MACE-MPA-0 (machine-learned potential) predicts that α-copper indium selenide has a lowest optical phonon at the zone centre (negative if imaginary) of 56.17 cm⁻¹.

TPSS predicts that HfTaO4 in Cmmm, no. 65 has a density of states within about 0.2 eV of the Fermi level of 0.425 states/eV per atom.

PBE predicts that RuNi2Sn in Fm-3m, no. 225 has a formation energy of 0.09 eV per atom.

rSCAN predicts that a nanosheet of indium(II) selenide has an electron affinity of 3.63 eV.

HSE06@PBE gives NaTaSO2 in P4/mmm (+2% biaxial strain in the (110) plane) a calculated band gap of 2.50 eV.

MACE-MPA-0+D3(BJ) (machine-learned potential) predicts that AgCl in P63mc has a bulk modulus of 36 GPa. As measured, AgCl (Fm-3m) has a bulk modulus of 44.1 GPa.

PET-OMat-S (machine-learned potential) gives Cd2BiAsS6 in P-31m, no. 162 a bulk modulus of 41 GPa.

r2SCAN predicts that In2GaYN4 in Pm, no. 6 has a volume of 15.0 Å³ per atom.

PBE+D3 gives rock-salt lithium bromide a volume of 20.1 Å³ per atom. In the lab, it shows a volume of 20.81 Å³/atom (diffraction).

PBE gives CdZnS2 in R3m, no. 160 (+2.25% shear strain between [11-20] and [1-100]) a hole mass (harmonic mean over directions) of 0.370 m_e, an energy relative to the unstrained cell of 0.928 meV/atom and a shear stress of 0.576 GPa.

r2SCAN predicts that GaAl2N3 in Immm (+2% biaxial strain in the (001) plane) has a calculated smallest direct gap of 3.252 eV. Experiment gives GaAl2N3 (alloy, P63mc) a band gap of 4.87 eV (film, optical transmittance and reflectance).

r2SCAN gives Cd4HgSe5 in P3m1, no. 156 (+1.2% biaxial strain in the (0001) plane) a calculated band gap of 0.37 eV.

WC predicts that Pt3CoSi4 in P2_1/m, no. 11 has a density of states within about 0.4 eV of the Fermi level of 0.250 states/eV per atom.

LDA predicts that CdHgBr2I2 in P-4m2, no. 115 (+3% biaxial strain in the (001) plane) has a calculated smallest direct gap of 0.977 eV.

PBE gives CdMgSSe in P3m1, no. 156 (-0.75% biaxial strain in the (0001) plane) a static dielectric constant of 8.4.

PBEsol gives Ga2AlBP4 in Pm, no. 6 (-4.5% biaxial strain in the (001) plane) a volume of 16.7 Å³ per atom.

PBEsol+U gives titanium orthosilicate in Cmmm, no. 65 a mean electron effective mass of 0.89 electron masses.

MACE-MPA-0 (machine-learned potential) predicts that skutterudite LaOs4P12 has a volume of 15.7 Å³ per atom.

PBE0 gives Li6PBi in P-6m2, no. 187 (-1.5% biaxial strain in the (0001) plane) a calculated smallest direct gap of 2.307 eV.

PBE+D3(BJ) gives MgCd5Te6 in P3m1 a calculated band gap of 0.97 eV.

PBE gives Mn3Ru2Ge3 in Cmcm, no. 63 a lattice constant a of 3.979 Å, a lattice constant b of 10.20 Å and a lattice constant c of 12.26 Å.

HSE06@PBE predicts that wurtzite CdSe in P63mc (+1.5% uniaxial strain along [11-20]) has a calculated band gap of 1.50 eV. Experiment gives unstrained CdSe (hexagonal, P63mc) a band gap of 1.7 eV.

PBE predicts that NiAs-type chromium monoantimonide in P6_3/mmc, no. 194 has a volume of 20.5 Å³ per atom. When it is measured, the volume is 19.88 Å³/atom (diffraction).

r2SCAN predicts that HfZr2TiO8 in P-4m2, no. 115 has a mean electron effective mass of 1.41 electron masses.